Simulation summary

GGA-PBEsol run on LaAlGe (I41md) (remark: doubtful: it includes the strain energy of another functional's geometry) finished: formation enthalpy = -0.72 eV per atom
WC run on Re₂Co₄TlGa (R3̄m, no. 166) (remark: not the ground state) finished: DOS within ~0.2 eV of EF = 1.018 states/eV per atom, spin polarisation of the electronic states near the Fermi level = 3.97 %, largest single-site spin moment (m_max) = 1.101 μB
GGA-PBEsol run on Si₂CGe (Pm, no. 6), -2.25% biaxial strain in the (001) plane finished: largest C–ligand distance in the first coordination shell = 1.967 Å, perpendicular strain ε⊥ along the (001) normal = 1.260 %
GW (G₀W₀@PBE) run on In₂PAs (P4̄m2, no. 115) finished: calculated minimum direct energy gap = 0.622 eV
MACE-MPA-0 (machine-learned potential) run on HfWO4 (Cmmm) (remark: doubtful: it relaxed to a cell whose proportions differ from the given one's by over 8%) finished: lowest optical phonon frequency at Γ (imaginary shown as negative) = -188.4 cm⁻¹
GGA-PBE run on Ge₅C₇ (P3m1, no. 156) finished: density ρ = 5.236 g/cm3, average nearest-neighbor distance = 1.818 Å, length of lattice vector a = 2.982 Å, length of lattice vector c = 18.41 Å, mean bond length between the C site and its 4 nearest neighbours = 1.811 Å
HSE06@PBE run on Ga₂TeSe (P3m1, no. 156), -1.2% biaxial strain in the (0001) plane finished: calculated electronic band gap = 0.96 eV [expt.: GaTe0.5Se0.5 (alloy, monoclinic, C2/m): band gap 1.8 eV (nanostructure, photoluminescence)]
GGA-PBEsol run on B2PN (P-4m2), -0.8% biaxial strain in the (001) plane (remark: doubtful: the gap is so narrow that the bands may be inverted) finished: electron band mass = 0.22 m_e